Calculated properties

Formula	Space group	System	Functional	Remark	Result	lab value
monoclinic CaN6Zr5(010)	C2/m, #12	d_slab = 4.9 Å	DFT-r2SCAN	-	work function φ 2.9 eV	-
tetragonal CaPRh(100)	I41md, #109	d_slab = 8.2 Å	r²SCAN+SOC	-	D(E) averaged from about 0.2 eV below to about 0.2 eV above E_F 0.479 states/eV per atom	-
1T-vanadium diselenide	-	tin at the selenium position (Sn(Se)), 1 in every 18 substituted	DFT (LDA)	doubtful: it includes the strain energy of another functional's geometry	substitution energy 1.2 eV	-
monoclinic GaIrO6Sr2	C2/m, #12	-	rMS-RPBEl	doubtful: it includes the strain energy of another functional's geometry	enthalpy of formation -1.7 eV per atom	-
delta-chromium metal(001)	-	d_slab = 6.2 Å	DFT-PBEsol	-	computed VBM–CBM gap 0.0 eV	bulk Cr (phase not stated): band gap = 0 eV (metallic, no gap)
tetragonal AgAlRuTi	I-4m2, #119	-	DFT-HSE06	-	computed VBM–CBM gap 0.0 eV	-
trigonal Sr3As2 (strontium arsenide)	P-3m1, #164	-	B3PW91	-	computed widest band gap in the vicinity of the Fermi level 1.541 eV; computed ε(lowest unoccupied) − ε(highest occupied) 1.541 eV	-
NaLiTeF6	P312	-	DFT-PBEsol	doubtful: the cell is unstable against strain in DFT	C11 57.12 GPa; C12 32.60 GPa; C13 19.23 GPa; C33 44.76 GPa; C44 6.58 GPa	-
tetragonal Ca3Ga2O6	I4/mmm, #139	-	DFT-HSE06	-	enthalpy of formation -2.5 eV per atom	-
hexagonal CrRh3	P63/mmc, #194	-	DFT-PBEsol	-	mean atomic volume 13 Å³ per atom	-
orthorhombic ordered K0.25Na1.75O	Imm2, #44	-	DFT-PBEsol	-	electron effective mass 0.30 m_0	-
rutile (titania)	-	-	DFT-r2SCAN	-	mean atomic volume 10 Å³ per atom	volume = 10.41 Å³/atom (diffraction)
Pb5SnS5Se	P3m1	Cl substituting for Se, 1 in 4	DFT-HSE06	doubtful: it includes the strain energy of another functional's geometry	substitution energy 0.0 eV	-
rhombohedral Ni6Pd(11-20)	R-3m, #166	d_slab = 3.8 Å	DFT-r2SCAN	-	D(E) averaged from about 0.2 eV below to about 0.2 eV above E_F 1.098 states/eV per atom; spin polarization around the Fermi energy -73.35 %; largest on-site spin moment 0.963 μB	-
cubic ordered Hf0.5Zr0.5W2	F-43m, #216	-	DFT-HSE06	-	enthalpy of formation -0.1 eV per atom	-
trigonal F6NaRhSr	P312, #149	-	ωB97X	-	computed widest band gap in the vicinity of the Fermi level 10.32 eV; computed ε(lowest unoccupied) − ε(highest occupied) 10.32 eV	-